First-principles data

r²SCAN+D3(BJ) gives SrV2O6 (C2/m) a V/N of 12.9 A^3/atom. In experiments on SrV2O6 (Pnma), the volume is 12.49 Å³/atom (diffraction).
PET-OMAD-S (machine-learned potential) gives CdCN2 (C2/m) a K0 of 92 GPa.
GGA-PBEsol predicts that NiGeN2 (P63/mmc) has a lowest zone-center optical phonon frequency (negative if imaginary) of 54.09 cm-1.
r²SCAN gives HfAsBi (P4/nmm) a V/N of 23.9 A^3/atom.
HSE gives BaAuIn2Ge (I4mm) a K0 of 53 GPa.
DFT-LDA gives Sc3HfAl2C2 (P3m1) a calculated VBM–CBM gap of 0.00 eV.
r²SCAN predicts that Sr2OPo (P4/nmm) (remark: without LO-TO splitting) has a highest phonon wavenumber at q = 0 (without LO–TO splitting) of 383 cm-1.
PET-OMat-S (machine-learned potential) predicts that ScZr2Ga6 (P6/mmm) (remark: doubtful: it relaxed to a cell whose proportions differ from the given one's by over 8%) has a V/N of 17.9 A^3/atom.
WC predicts that anti-rutile dititanium nitride (uniaxial strain ∥ [110]: -1.5%) has a calculated VBM–CBM gap of 0.00 eV.
r²SCAN gives Rb2NaHgF6 (Fm-3m) a V/N of 16.9 A^3/atom.
MACE-MPA-0 (machine-learned potential) gives Ga3Bi3TeSe5 (Cm) a V/N of 28.3 A^3/atom.
GFN1-xTB (tight binding) predicts that PbSi7 (R3) has a density of states within about 0.2 eV of the Fermi energy of 0.300 states/eV per atom.
HISS predicts that MoAl (Pmma) has a calculated VBM–CBM gap of 0.00 eV.
r²SCAN predicts that MoPt2Ni2 (C2/m) has an E_form of -0.20 eV atom⁻¹.
HSE gives SrRuTeO6 (P312) a lowest zone-center optical phonon frequency (negative if imaginary) of 118.4 cm-1.
SG4 gives In5GaP4Sb2 (C222) (uniaxial strain ∥ [010]: -0.5%) a V/N of 27.0 A^3/atom.
r²SCAN+rVV10+SOC predicts that LiTlCl2 (Cmcm) has an E_form of -1.60 eV atom⁻¹.
HISS predicts that alpha′-Ag3In (Pm-3m) (-0.5% uniaxial strain along [111]) has a density of states within about 0.2 eV of the Fermi energy of 0.233 states/eV per atom and a mean carrier speed at the Fermi energy of 14.95 10⁵ m/s.
vdW-DF-cx predicts that SrLaCo2N2 (P-4m2) (in the SrLaRh2N2 lattice) has a magnetic moment of 0.16 Bohr magnetons per atom.
AM05 gives Sn3Si6C (Imm2) (+3% biaxial strain in the (001) plane, other dimensions held) a density of states within about 0.2 eV of the Fermi energy of 0.147 states/eV per atom.
r²SCAN gives BaMgTl3 (I-4m2) a crystal density of 8.210 g/cm^3, an average nearest-neighbor distance ⟨dNN⟩ of 3.150 Å, a unit-cell parameter a of 4.905 Å, a unit cell dimension c of 13.02 Å and a mean first-shell distance at the Tl site of 3.018 Å.
r²SCAN+D3(BJ) predicts that Ga2Si2O7 (C2/m) has a lowest zone-center optical phonon frequency (negative if imaginary) of 98.17 cm-1, an average high-frequency dielectric constant of 3.214 and a static refractive index n(0) averaged over directions of 1.793.
r²SCAN+SOC predicts that KNaRbIrH6 (F-43m) has a calculated VBM–CBM gap of 3.70 eV.
TPSS gives VPt2Se4Te2 (C2/m) a density of states within about 0.2 eV of the Fermi energy of 0.465 states/eV per atom, a spin polarization P close to the Fermi level of 54.62 % and a highest spin moment of any atom of 1.626 μB.
GGA-PBEsol predicts that Sc4InB2S (P-6m2) has a K0 of 86 GPa.
GGA-PBEsol gives NiRh2Ga3 (P4/mmm) (in the IrRh2Ga3 lattice) a product of resistivity and electron mean free path along the c direction of 10.84 10⁻¹⁶ Ω m².
DFT-LDA predicts that Si3CGe2 (I-4m2) has a V/N of 16.5 A^3/atom.
SevenNet-l3i5 (machine-learned potential) gives Ti4InC2Se (P-6m2) an E_form of -0.92 eV atom⁻¹.
GGA-PBEsol gives Pb5CdS6 (P-3m1) a θD from the mean sound velocity of 218.9 K.
MACE-MPA-0 (machine-learned potential) predicts that V4Fe (I4/m) (under an applied pressure of 6 GPa) has a lowest zone-center optical phonon frequency (negative if imaginary) of 195.6 cm-1.
r²SCAN predicts that Cd5SeTe4 (R3m) ((0001) in-plane biaxial strain of -2%) has a lowest zone-center optical phonon frequency (negative if imaginary) of 20.41 cm-1.
GGA-PBEsol predicts that Fe5Ga (Cmmm) has a lowest zone-center optical phonon frequency (negative if imaginary) of 99.32 cm-1.